beta-CrK<sub>2</sub>O<sub>4</sub> by PBE+D3 -> unit-cell edge length a 7.657 Å, b 5.905 Å, unit cell dimension c 10.400 Å; vs experiment: a = 7.663, b = 5.922, c = 10.388 Å (diffraction, on the paper's own axes)
CuSr<sub>2</sub>O<sub>2</sub>Br<sub>2</sub> (space group #139) by PBE -> formation enthalpy -1.93 eV/atom
C (space group Fd-3m) by HSE06 -> maximum Gamma-point phonon wavenumber with the LO-TO correction 1372 cm^-1; vs experiment: zone-centre LO phonon = 1330 cm⁻¹ (diamond)
NaSi3BO8 (space group P-1) by MS2 -> atomic volume 11.3 Å³/atom; vs experiment: volume = 11.33 Å³/atom (diffraction)
LiBa4Ta3O12 (space group P63mc) by HSE06, corrected for spin-orbit coupling -> formation enthalpy -3.06 eV/atom
BiCu3S3 (space group P212121) by LDA (remark: it relaxed far from the starting structure; without LO-TO splitting) -> highest Γ-point phonon frequency 372 cm^-1; vs experiment: BiCu3S3 (P212121): highest zone-centre phonon = 331 cm⁻¹ (film, Raman)
wurtzite ZnO (space group P63mc) by r2SCAN -> calculated smallest direct gap 1.24 eV; vs experiment: band gap = 3.4 eV (wurtzite, 300 K)
NaCl-type NaBr by revPBE+D3 -> calculated smallest direct gap 4.53 eV; vs experiment: band gap = 7.5 eV (NaCl structure, approximate value)